DFT results

[DFT-PBEsol] Ga2N7Sc3Y2 [R3m, no. 160], (0001) plane strained biaxially by +1.2%: hole effective mass (harmonic mean over directions) = 0.529 mₑ, E_strain = 4.309 meV/atom, average in-plane stress (σ_xx + σ_yy)/2 (tensile > 0) = 5.076 GPa
[hybrid DFT (HSE06)] Sc2GeSe4 [P1], P1 order with 50% unlike pairs: computed bandgap = 1.12 eV
[rVV10] Hf2TaS5Te [P3m1]: D(E) averaged from about 0.2 eV below to about 0.2 eV above E_F = 0.386 states/eV per atom
[DFT-PBEsol] AcMnTeO6 [P-31m] (remark: not the ground state): formation enthalpy = -1.95 eV/atom
[SCAN] GeSe2 [P41212], +3% shear strain between [100] and [001]: median optical transition energy = 4.673 eV
[DFT (r2SCAN)] Ti3N2O [C2/m], on the lattice of Ti3C2O: incompressibility = 221 GPa
[DFT (LDA)] F4HK5 [R-3m, no. 166]: computed bandgap = 2.86 eV
[DFT (LDA)] CdPd2Zn [Fm-3m, no. 225]: formation enthalpy = -0.47 eV/atom
[DFT-PBEsol] F6GaTl [R-3, no. 148], (0001) plane strained biaxially by -1.5%: E_strain = 0.710 meV/atom, average in-plane stress (σ_xx + σ_yy)/2 (tensile > 0) = -0.478 GPa
[PET-OMAD-S (machine-learned potential)] Au2BaP4 [Fddd, no. 70], at 4 GPa: average volume per atom = 20.3 Å3/atom [experimental value: Au2BaP4 (Fddd) at ambient pressure: volume = 22.54 Å³/atom (293 K, diffraction)]
[OFR2] CoAu3Al4 [P-3m1], on the lattice of CoAu3Sn4: D(E) averaged from about 0.2 eV below to about 0.2 eV above E_F = 0.596 states/eV per atom
[AM05] CrPd4Ti [C2/m, no. 12] (remark: not the ground state): net magnetization = 0.41 Bohr magnetons per atom